According to r2SCAN+rVV10, NaTlCl2 (P63/mmc, #194) has a net magnetic moment μ of 0.00 Bohr magnetons per atom.

According to r²SCAN, MnCr2O6 (C2/m, #12) has a max. atomic moment of 2.47 Bohr magnetons, a net magnetization of 0.00 T and an E(lowest non-FM order) − E(FM) of -8.2 meV per magnetic atom.

At the r²SCAN level, PtXeF8 (P-1, #2) shows an average volume per atom of 15.7 Å³/atom.

According to r2SCAN+rVV10, CsCrSe2 (R-3m, #166) has a mass density of 5.50 g/cm3, a formation energy with respect to competing phases of -5 meV/atom and a cohesive energy of 3.58 eV per atom.

According to r²SCAN, Mo3Sb (Pm-3n) has a mass density of 10.31 g/cm3, a formation energy with respect to competing phases of 103 meV/atom, a cohesive energy of 4.76 eV per atom and a Fermi-level density of states of 0.58 per eV per atom.

According to HSE06, Cs2MgHgF6 (P-3m1, #164) has a theoretical band gap of 5.22 eV.

According to HSE06, NaNbO3 (Pm-3m, #221) has a theoretical band gap of 2.97 eV. As measured, it has a band gap of 3.29 eV (cubic perovskite).

At the r²SCAN level, Zr3MoCdAl2 (Pmmm, #47) shows a net magnetic moment μ of 0.00 Bohr magnetons per atom.

At the r2SCAN+rVV10 level, Rb2AgP (Cmcm, #63) shows a net magnetic moment μ of 0.00 Bohr magnetons per atom.

According to r2SCAN+U, Mn2Cr3MoO8 (R-3m, #166) has a mass density of 5.18 g/cm3.

According to HSE06, Ba3Tm2O6 (R-3c, #167) has a mass density of 7.36 g/cm3 and a formation energy with respect to competing phases of 11 meV/atom.

At the HSE06 level, RbAuS2 (Pmmm, #47) shows a theoretical band gap of 1.39 eV.

According to r²SCAN, BaHgBi (P63/mmc) has a net magnetic moment μ of 0.00 Bohr magnetons per atom.

At the r2SCAN+rVV10 level, Rb2LaLuO4 (P-3m1, #164) shows an E_f of -2.90 eV per atom.

According to r2SCAN+U, Rb2Sr3O4 (P-3m1, #164) has an E_f of -2.35 eV per atom.

At the r²SCAN level, ZrFeAs (P-62m, #189) shows an E_f of -0.77 eV per atom.

At the PBE level, Sc5RhGe3 (P63/mcm, #193) shows an E_f of -0.78 eV per atom.

At the PBEsol level, TlSe-type TlInSe2 shows an average volume per atom of 27.1 Å³/atom. Experimentally, it has a volume of 27.77 Å³/atom (diffraction).

According to r2SCAN+rVV10, CsCuCl3 (P4/m, #83) has an E_f of -1.37 eV per atom.

According to PBE, Na3Hg2 (P42/mnm) (no spin) has an E_f of -0.23 eV per atom. In the lab, Na3Hg2 (P42/mnm) shows a formation enthalpy of -96 kJ/mol (298 K).

According to r²SCAN, NaPuF4 (P3, #143) (remark: the magnetic order is undecided) has a net magnetic moment μ of 0.83 Bohr magnetons per atom.

According to r²SCAN, Na2GeOS2 (Cmc21, #36) has a mass density of 2.64 g/cm3, a formation energy with respect to competing phases of -8 meV/atom and a cohesive energy of 3.80 eV per atom.

According to r²SCAN, RbH2PO4 (P2/m) has a theoretical minimum direct band gap of 2.87 eV.

At the r2SCAN+rVV10 level, TlBeF3 (P-62m, #189) shows a net magnetic moment μ of 0.00 Bohr magnetons per atom.